CaCu2Se2 in P-3m1 was studied in LDA, where its theoretical direct band gap equals 0.447 eV.
magnesium telluride (MgTe) in F-43m (at 3 GPa) was studied in B3PW91, where its theoretical direct band gap equals 4.001 eV. Measurements on MgTe (F-43m) at ambient pressure find a band gap of 3.5 eV (quoted in the Experimental column of Table 1).
C14H24Pb2 in C2/m was studied in HSE06+D3, where its theoretical direct band gap equals 5.522 eV.
wurtzite indium arsenide in P6_3mc was studied in PBE0, where its theoretical direct band gap equals 1.099 eV. When InAs (wurtzite, P63mc) is measured, the band gap is 0.44 eV (nanostructure, 300 K, polarized photocurrent spectroscopy).
Pb7S6Se2Sn in C2/m (-1% biaxial strain in the (100) plane) was studied in HSE06, where its theoretical direct band gap equals 0.616 eV, its strain energy equals 1.492 meV/atom and its average in-plane stress (tensile positive) equals -0.855 GPa.
Within revM06, pyrochlore indium disilicate (+2% biaxial strain in the (001) plane, other dimensions held) is found to have a theoretical direct band gap of 5.975 eV.
Within HSE06, CdO3Pb in R-3 is found to have a theoretical direct band gap of 1.238 eV.
Within rVV10, C4O2Se4 in P2_1/c (at 6 GPa) is found to have a theoretical direct band gap of 1.916 eV.
Within r²SCAN, Ag2BeTe4Ti in Ama2 is found to have a theoretical direct band gap of 0.638 eV.
Within GW (G₀W₀@HSE06), Hf2O8TiZr in C2/m (+1.5% biaxial strain in the (001) plane) is found to have a theoretical direct band gap of 4.604 eV.
Within N12-SX, AgCNS in C2/c (-1.5% uniaxial strain along [100]) is found to have a theoretical direct band gap of 3.740 eV.
Within TASK, Li2BaSiO4 in I-42m (-1% biaxial strain in the (100) plane) is found to have a theoretical direct band gap of 7.340 eV.
Within HSE06+D3(BJ), 1T-titanium disulfide in P-3m1 is found to have a theoretical direct band gap of 1.192 eV.
Within HSE06, O5Sn2Te in P-42_1c is found to have a theoretical direct band gap of 1.972 eV.
Be3SeTe2 in Cc was studied in HSE03, where its theoretical direct band gap equals 2.909 eV.
GaInO3 in P6_1 (-3% uniaxial strain along [0001]) was studied in HSEsol, where its theoretical direct band gap equals 3.561 eV. In the lab, unstrained GaInO3 (β-Ga2O3 type, C2/m) shows a band gap of 3.3 eV (approximate).